Q: What does PBE give for the nickel manganese tin oxide NiMn2SnO6 in No. 146 ((0001) plane strained biaxially by -1.5%)?
A: The volume per atom is 11 Å³ per atom.

Task: estimate the MEAM (force field) result for Fe4Co3Ni in Im-3m (remark: without LO-TO splitting).
Answer: top zone-centre optical mode 306 cm-1

Task: estimate the PBE result for the hafnium ruthenium nickel germanide Hf3RuNi2Ge3 in No. 38.
Answer: net magnetization 0.0 μB/atom

Task: estimate the PBE result for GeTiO4 in No. 65.
Answer: volume per atom 10 Å³ per atom

Q: What does SevenNet-l3i5 (machine-learned potential) give for the cesium lithium chromium oxide CsLiCrO4 in No. 216?
A: The G_Hill is 9.13 GPa, the E_VRH is 24.56 GPa, the stiffness matrix element C11 is 31.65 GPa, the stiffness matrix element C12 is 23.71 GPa, the stiffness matrix element C44 is 15.78 GPa and the ν (Hill average) is 0.345.

Q: What does PBEsol give for NaCl-type SrSe?
A: The unit-cell parameter a is 6.190 Å, the density ρ is 4.665 g/cm³ and the average nearest-neighbor distance ⟨d_NN⟩ is 3.095 Å.
In experiments on it, a = 6.23 Å (cF8) and the density is 4.54 g/cm³.

Q: What does r²SCAN give for intermetallic TaMo in No. 65?
A: The incompressibility is 235 GPa.

Q: What does CHGNet 0.3.0 (machine-learned potential) give for W in Im-3m?
A: The volume per atom is 16 Å³ per atom.
In experiments on it, the volume is 15.85 Å³/atom (298 K, diffraction).